When the (0001) surface of DyPtP in P-6m2 (ending in half a plane of Dy over PtP) is calculated with r²SCAN, the outer atoms move out from slab middle (Dy) is -0.42 Å.
When an As_Ge center in GeSiS3 in P2_1/c, No. 14 is calculated with HSE (remark: further charges may be stable), the transition level above valence band (+1/-1) is 1.66 eV and the transition level below conduction band (+1/-1) is 1.24 eV.
We ran r2SCAN+rVV10 with HSE06 band edges on interstitial H in Sr4BiI5 in C2/m (in the growth that favours it most) (remark: further charges may be stable) and found that its formation energy with Fermi level in mid gap is 1.17 eV.
We ran r²SCAN on the (011) facet of TiW in Amm2, No. 38 (Ti-terminated, with Ti and 2 W beneath) and found that its work function is 3.3 eV.
We ran r²SCAN on matsubaraite (Sr4Ti5Si4O22) in C2/m, No. 12 and found that its volume is 12 Å³ per atom. When it is measured, the volume is 12.09 Å³/atom (diffraction).
When an Er_Zr center in ferroelectric orthorhombic ZrO2 (in the growth that favours it most) is calculated with r2SCAN with HSE06 band edges, the formation energy with Fermi level in mid gap is -0.18 eV.
When an Al_Ge center in Ag2HgGeS4 in Pc, No. 7 (in the growth that favours it most) is calculated with r2SCAN with HSE06 band edges, the formation energy with Fermi level at valence band top (charge +1) is 1.22 eV, the formation energy with Fermi level at valence band top (charge 0) is 1.13 eV and the formation energy with Fermi level at valence band top (charge -1) is 1.19 eV.
When a F_O center in hexagonal perovskite BaNiO3 is calculated with r2SCAN with HSE06 band edges (remark: further charges may be stable), the emission width at 300 K (hole capture at charge 0) is 0.56 eV.
We ran r²SCAN on a self-localized hole in RbPt2S3 in R-3m, No. 166 (remark: no self-trapped carrier was found) and found that its trapping energy is 0.00 eV.
We ran r2SCAN with HSE06 band edges on an Al_Sn center in K4SnO4 in P-1, No. 2 and found that its unpaired electrons (charge +1) is 2, its unpaired electrons (charge 0) is 1 and its unpaired electrons (charge -1) is 0.00.
When the (100) surface of Cr3GaN in P-4m2 (ending in Cr2N over CrGa and, on the other side, ending in CrGa over Cr2N) is calculated with r²SCAN, the mean surface energy is 1.45 J/m² and the mean tensile surface stress averaged over directions is 1.8 N/m.
When LaCeGeCl2 in P3m1, No. 156 is calculated with r2SCAN+rVV10, the exfoliation energy is 15.6 meV/Å², the exfoliation energy is 53 meV/atom, the layer step in vacuum level is 0.05 eV and the layer thickness between outermost nuclei is 6.55 Å.
When the (0001) facet of HoCuSi in P6_3/mmc, No. 194 (CuSi-terminated, with Ho beneath) is calculated with r²SCAN, the work function is 5.0 eV.
When the (111) facet of C-type Er2Si2O7 (O-terminated, with ErO beneath) is calculated with r²SCAN (remark: 4f levels left out), the filled surface states above valence top is 0.25 eV, the empty surface states below conduction bottom is 0.38 eV and the tensile surface stress averaged over directions is -0.2 N/m.
When a Sc_Y center in Y3ScO6 in Ia-3, No. 206 is calculated with r2SCAN with HSE06 band edges, the emission width at 300 K (electron capture at charge +1) is 0.66 eV.
When a Li_Be center in Cu2BeSiS4 in I-42m, No. 121 (in the growth that favours it most) is calculated with r2SCAN with HSE06 band edges (remark: further charges may be stable), the formation energy with Fermi level in mid gap is -0.39 eV.